Computed values

Formula, Space group, System, Theory, Remark, Electron affinity [eV], lab value
CuPt-ordered InGaSb2, R3m, "(11-20) surface, 4.5 Å film", PBEsol, -, 3.83, -
SnPbSe2(11-20) surface, "R-3m, #166", 4.3 Å film, PBE, -, 3.41, -
zinc blende gallium arsenide(110) surface, -, 12.1 Å film, PBEsol, -, 4.09, "electron affinity 4.07 eV (single crystal, (110) face, photoelectric threshold minus gap)"
Al3Ga2P3As2(010) surface, "Cm, #8", 7.8 Å film, PBEsol, -, 4.32, -
NbTaO5(100) surface, "Pmn21, #31", 9.6 Å film, PBE, -, 3.98, -
phosphorus (P), -, "substitutional antimony (SbP) in a sheet, 5.56% Sb", WC, doubtful, 4.37, -
NiTiSi(110) surface, "F-43m, #216", 9.8 Å film, PBEsol, -, 4.15, -
ScSbSTe2, -, sheet, RPBE, doubtful, 3.16, -
tetragonal tungsten trioxide(100) surface, "P4/ncc, #130", 5.3 Å film, PBE, -, 5.70, WO3 (P21/c): electron affinity 6.4 eV
InSe, R3m, "sheet, 3 layers", PBE+D3(BJ), -, 4.65, "InSe (layered, R3m): electron affinity 4.45 eV (few layers)"
CdSnPBi(11-20) surface, "R3m, #160", 8.9 Å film, PBE, -, 4.20, -
ZnMgO2(11-20) surface, "P3m1, #156", 4.9 Å film, PBE, -, 3.48, -
chalcopyrite SnMgAs2(110) surface, -, 6.5 Å film, PBE, -, 4.59, -
Al5P4As, I-4, "(100) surface, 17.6 Å film", LDA, -, 4.61, -
CuPt-ordered GaInAs2(11-20) surface, "R3m, #160", 6.3 Å film, PBE, -, 4.52, -
ZrMo2O8, P-3m1, "sheet, 2 layers", PBE+D3(BJ), -, 5.61, -